Formula	Space group	Case	Method	Remark	Result	experiment
Ge₅N₈Si	Pm	-1% biaxial strain in the (010) plane	PBEsol	doubtful	hole effective mass (harmonic mean over directions) 1.716 m_e; strain energy 3.412 meV/atom	-
Ba₂O₆RuSn	P4/mmm	+1% uniaxial strain along [100]	revTPSS	-	near-Fermi-level density of states (DOS, window half-width ≈ 0.2 eV) 0.265 states/eV per atom; degree of spin polarisation around EF -74.01 %; highest spin moment of any atom 1.474 Bohr magnetons	-
Mo₂SnTe₈W	P3m1	-	LDA	doubtful: it includes the strain energy of another functional's geometry	enthalpy of formation -0.13 eV atom⁻¹	-
NaLiTaNbO6	R3	-	PBEsol	-	calculated Eg^dir 3.185 eV	-
TiSnSe4	-	sheet	HSE06	doubtful: this k-mesh is coarse for a metal	workfunction 5.77 eV	-
O₂Si	Ima2	+1.5% uniaxial strain along [100], other dimensions held	HSE06@PBE	-	calculated Eg^dir 7.646 eV	unstrained O2Si (P42/mnm): optical gap = 8.75 eV (single crystal, 290 K, optical absorption threshold)
NbO₈Ti₃	Immm	-	PBE	doubtful: it includes the strain energy of another functional's geometry	enthalpy of formation -2.86 eV atom⁻¹	-
Ni₄O₅Zn	Immm	-1.5% biaxial strain in the (001) plane	PBE	-	near-Fermi-level density of states (DOS, window half-width ≈ 0.2 eV) 0.451 states/eV per atom; degree of spin polarisation around EF 3.55 %; highest spin moment of any atom 1.490 Bohr magnetons	-